Computed values

| Formula | Symmetry | System | Functional | Calculated VBM–CBM gap [eV] | observed |
|---|---|---|---|---|---|
| barium strontium titanium oxide (BaSrTi2O6) | R3m, No. 160 | +2% equibiaxial strain in (0001), other strain components zero | r²SCANh | 3.55 | Ba0.5Sr0.5TiO3 (alloy, Pm-3m): optical gap 3.96 eV (film) |
| RuO4 | C2/c | +0.75% biaxial strain in the (100) plane | LDA | 2.06 | - |
| Y3LuO6 | R3 | +1.2% biaxial strain in the (0001) plane | PBE | 4.37 | - |
| ZrSnS2Se2 | - | sheet, -1.5% biaxial strain in its plane | RPBE | 0.00 | - |
| LiPrTl2 | R-3m | - | WC | 0.00 | - |
| zinc-blende BAs | - | - | HSE06@PBE | 1.83 | band gap 1.82 eV (cubic (zinc blende), single crystal, 300 K, UV-visible absorption) |
| RbGaF4 | I-4m2 | on the lattice of CsGaF4 | HSE06@PBE | 7.86 | - |
| NiAs-type NiS | - | +2% equibiaxial strain in (0001), other strain components zero | PBE | 0.00 | unstrained NiS (hexagonal NiAs-type, low-temperature phase, P63/mmc): band gap 0.15 eV (single crystal, optical reflectivity) |